{"compound": "Ca3ScCoO6", "space_group": "R-3c", "system": "Ni on the Co site, site fraction 1/4", "method": "PBE0", "theoretical maximum gap around the Fermi energy [eV]": 3.528, "theoretical E_LUMO − E_HOMO [eV]": 0.000, "net spin magnetisation per cell [Bohr magnetons]": 1, "maximum spin magnetic moment on a single atom [Bohr magnetons]": 1.127}
{"compound": "monoclinic MgWO4", "system": "Sc on the W site, site fraction 1/4", "method": "HSEsol", "theoretical maximum gap around the Fermi energy [eV]": 2.293, "theoretical E_LUMO − E_HOMO [eV]": 1.300, "net spin magnetisation per cell [Bohr magnetons]": 3, "maximum spin magnetic moment on a single atom [Bohr magnetons]": 0.717, "lab value": "undoped MgWO4 (wolframite, monoclinic, P2/c): band gap = 4.06 eV"}
{"compound": "Mg3Al2GeO8", "space_group": "Cm", "method": "RS-DDH", "theoretical maximum gap around the Fermi energy [eV]": 6.064, "theoretical E_LUMO − E_HOMO [eV]": 6.064}
{"compound": "In2Ga3Al3N8", "space_group": "Cm", "system": "neutral N-site vacancy (site 4 of 8), 32-atom supercell", "method": "HSE06", "remark": "doubtful", "theoretical maximum gap around the Fermi energy [eV]": 1.812, "net spin magnetisation per cell [Bohr magnetons]": 1}